- In2GaAlSb4 in Pm: HSE06@PBE theoretical band gap 0.75 eV
- Co3NiC2 in Pm, +1.2% equibiaxial strain in (001): DFT-PBEsol theoretical band gap 0.00 eV
- B1 LiCl, +2% equibiaxial strain in (110): PBE0 theoretical band gap 8.43 eV [lab value: unstrained LiCl (Fm-3m): band gap = 9.4 eV]
- InGaAl3N5 in R3m, biaxially strained by +2% in the (0001) plane, cell otherwise fixed: PW91 theoretical band gap 1.30 eV
- ordered AlAs0.5Sb0.5 in P-4m2, +2% equibiaxial strain in (001): DFT-r2SCAN theoretical band gap 0.99 eV
- alpha-SnO: revTPSS theoretical band gap 0.00 eV [lab value: band gap = 0.7 eV (indirect, approximate)]
- B2 CaCd in Pm-3m: DFT-PBE theoretical band gap 0.00 eV
- MoS2, ultrathin sheet: DFT-HSE06 (remark: doubtful: the step to a band edge, which was taken from another method's bands, may not hold here) theoretical band gap 0.00 eV
- LuNaSSe in I41md, +1.5% uniaxial strain along [110]: DFT-PBEsol theoretical band gap 1.86 eV
- SnSTe, ultrathin sheet: DFT (LDA) theoretical band gap 0.00 eV
- CaMgAsI in Pmm2: GW (G₀W₀@PBE) theoretical band gap 2.02 eV
- Pb5HgSTe5 in Cm: DFT-PBEsol theoretical band gap 0.70 eV
- cubic perovskite KNiF3 in Pm-3m: PBEsol+U theoretical band gap 5.03 eV [lab value: band gap = 6.2 eV (cubic perovskite, approximate value)]
- CoNi3 in I4/mmm, +3% strain along [001], no Poisson relaxation: DFT (LDA) theoretical band gap 0.00 eV
- WMo3N4 in Fmm2: rev-vdW-DF2 theoretical band gap 0.00 eV
- SnZnO2 in P4mm: r2SCAN+rVV10 theoretical band gap 1.70 eV
- ordered Hf0.75Ti0.25N in C2/m, -1.5% equibiaxial strain in (010): DFT-PBEsol theoretical band gap 0.00 eV
- Nb4As3P in P1, P1 order with 38% unlike pairs: DFT-PBEsol theoretical band gap 0.00 eV
- Sr2RuO2S2 in I4/mmm, -0.75% equibiaxial strain in (110): WC theoretical band gap 0.00 eV
- ScAlAs2 in P3m1, using the GaAlAs2 cell parameters: DFT-HSE06 theoretical band gap 2.35 eV
- moissanite-6H (SiC), +1.6% equibiaxial strain in (0001): GW (G₀W₀@PBE) theoretical band gap 2.74 eV [lab value: unstrained SiC (6-layer polytype, P63mc): band gap = 3.02 eV (an indirect gap, less the exciton's binding energy, at 4.2 K, by photoluminescence)]
- HfTiO4 in P-4m2: GW (G₀W₀@LDA) theoretical band gap 3.94 eV [lab value: HfTiO4 (orthorhombic, Pbcn): optical gap = 3.42 eV (nanostructure, nanocrystalline sputtered film, allowed indirect transition, optical transmission)]
- Sn4S5Se3 in P3m1, -3% biaxial strain in the (0001) plane: B3LYP theoretical band gap 1.07 eV [lab value: unstrained SnS1.25Se0.75 (alloy, P-3m1): optical gap = 1.71 eV (300 K, piezoreflectance)]
- alpha-WSi2, +1% [001] uniaxial strain: DFT-PBEsol theoretical band gap 0.00 eV [lab value: WSi2 (hexagonal, P6222): band gap = 0.4 eV (film, from temperature dependence of resistivity, resistivity versus temperature)]
- ScLuAl2O6 in P2_1/c: DFT-HSE06 theoretical band gap 4.78 eV
- ordered Mg0.5Zn0.5O in P3m1, +1% equibiaxial strain in (0001): GW (G₀W₀@PBE) theoretical band gap 3.38 eV [lab value: Mg0.5Zn0.5O (alloy, P63mc): band gap = 4.5 eV (film)]
- diamond (C), biaxially strained by -3% in the (001) plane, cell otherwise fixed: PBE+D3 theoretical band gap 3.99 eV [lab value: unstrained C (diamond, Fd-3m): band gap = 5.3 eV (300 K)]
- AuBiTe2 in P3m1: DFT-HSE06 theoretical band gap 0.00 eV
- ordered Hf0.6Zr0.4N in R-3m, at 12 gigapascals: MS2 theoretical band gap 0.00 eV
- B1 YN: DFT-HSE06 theoretical band gap 1.13 eV [lab value: band gap = 1.5 eV]
- ordered Sb0.5As1.5Ga in P3m1: HSE03 theoretical band gap 0.00 eV
- RbGaF4 in I-4m2: revPBE theoretical band gap 5.18 eV